Simulation summary

PBEsol run on w-BN [P6_3mc, No. 186], -0.8% (11-20) biaxial strain finished: volume = 5.8 Å³/atom; vs experiment: unstrained BN (F-43m): volume = 5.91 Å³/atom (diffraction)
rigid-ion Morse (force field) run on tetragonal MgZn2O3 [I4/mmm, No. 139], uniaxial strain ∥ [001]: -0.75% finished: volume = 9.2 Å³/atom
LDA run on NiAs-type NiTe [P63/mmc] finished: volume = 17.3 Å³/atom; vs experiment: volume = 18.45 Å³/atom (diffraction)
PET-OMAD-S (machine-learned potential) run on CsBr2F [P4/mmm], +1% biaxial strain in the (001) plane finished: volume = 33.0 Å³/atom
WC run on Ga3P2N [I-4m2] finished: volume = 16.9 Å³/atom
SCAN run on cubic BeTe [F-43m, No. 216], +1.2% (110) biaxial strain finished: volume = 22.9 Å³/atom
r2SCAN run on fluorite-type PtAl2 [Fm-3m, No. 225] finished: volume = 17.2 Å³/atom; vs experiment: volume = 17.20 Å³/atom (diffraction)
WC run on trigonal ordered Ga0.5Al0.5P [P3m1, No. 156] finished: volume = 20.3 Å³/atom
PBE+D3(BJ) run on Ag [Fm-3m], -1% biaxial strain in the (001) plane finished: volume = 16.8 Å³/atom; vs experiment: unstrained Ag (Fm-3m): volume = 17.05 Å³/atom (293 K, diffraction)
r2SCAN run on wurtzite CdSe finished: volume = 28.9 Å³/atom; vs experiment: volume = 28.05 Å³/atom (diffraction)
PBEsol run on NiSi2 [Fm-3m], at 2 GPa finished: volume = 12.9 Å³/atom; vs experiment: NiSi2 (Fm-3m) at ambient pressure: volume = 13.17 Å³/atom (diffraction)
PBE+D3 run on rock-salt CaS [Fm-3m, No. 225] finished: volume = 22.7 Å³/atom; vs experiment: volume = 23.03 Å³/atom (diffraction)
r2SCAN run on L12 Pd3Pt [Pm-3m] finished: volume = 15.0 Å³/atom
PET-OMAD-S (machine-learned potential) run on LiH [Fm-3m] finished: volume = 7.8 Å³/atom; vs experiment: volume = 8.45 Å³/atom (diffraction)
PBEsol run on cubic LiAlSi [F-43m, No. 216], -1% (110) biaxial strain finished: volume = 17.0 Å³/atom; vs experiment: unstrained LiAlSi (F-43m): volume = 17.38 Å³/atom (diffraction)
PBEsol run on B2 YZn finished: volume = 21.8 Å³/atom; vs experiment: volume = 22.56 Å³/atom (diffraction)
LDA run on 2H-SnS2 [P-3m1, No. 164], +1% (0001) biaxial strain finished: volume = 21.9 Å³/atom
PBEsol run on AuCu3-type ScPd3 finished: volume = 15.3 Å³/atom; vs experiment: volume = 15.79 Å³/atom (diffraction)
Vashishta (force field) run on InP, +1.5% (001) biaxial strain finished: volume = 25.6 Å³/atom; vs experiment: unstrained InP (F-43m): volume = 25.41 Å³/atom (diffraction)
LDA run on tetragonal BeSO4 [I-4, No. 82], -2.4% (001) biaxial strain finished: volume = 10.9 Å³/atom; vs experiment: unstrained BeSO4 (I-4): volume = 11.59 Å³/atom (diffraction)
PBE run on cubic C [Fd-3m, No. 227], -1% (001) biaxial strain finished: volume = 5.6 Å³/atom; vs experiment: unstrained C (Fd-3m): volume = 5.67 Å³/atom (293 K, diffraction)
GFN1-xTB (tight binding) run on GaN finished: volume = 13.0 Å³/atom; vs experiment: volume = 11.52 Å³/atom (diffraction)
PBEsol run on ceria (CeO2), uniaxial strain ∥ [111]: +2% finished: volume = 13.2 Å³/atom; vs experiment: unstrained CeO2 (Fm-3m): volume = 13.20 Å³/atom (diffraction)
rSCAN run on trigonal GaAl2N3 [P3m1, No. 156], -1% (0001) biaxial strain finished: volume = 10.5 Å³/atom
PBEsol run on tetragonal BiGaN2 [P-4m2, No. 115] finished: volume = 15.4 Å³/atom
PET-MAD-S 1.6+D3(BJ) (machine-learned potential) run on rhombohedral CdCl2 [R-3m, No. 166] finished: volume = 24.7 Å³/atom; vs experiment: volume = 24.94 Å³/atom (diffraction)
PBEsol run on tetragonal HfNbCSi [P4/mmm, No. 123] finished: volume = 14.6 Å³/atom
EAM (force field) run on D022 TaAl3 finished: volume = 16.8 Å³/atom; vs experiment: volume = 15.75 Å³/atom (293 K, diffraction)
PBEsol run on zinc-blende ZnS, at p = 2.5 GPa finished: volume = 18.7 Å³/atom; vs experiment: ZnS (F-43m) at ambient pressure: volume = 20.51 Å³/atom (diffraction)
PET-OMat-S (machine-learned potential) run on trigonal SrMg2As2 [P-3m1, No. 164] finished: volume = 25.5 Å³/atom
r2SCAN run on cubic Li [Im-3m, No. 229], -1.6% (001) biaxial strain finished: volume = 21.0 Å³/atom; vs experiment: unstrained Li (Im-3m): volume = 21.63 Å³/atom (293 K, diffraction)
LDA run on hexagonal Ir3Ni [P-6m2, No. 187] finished: volume = 13.1 Å³/atom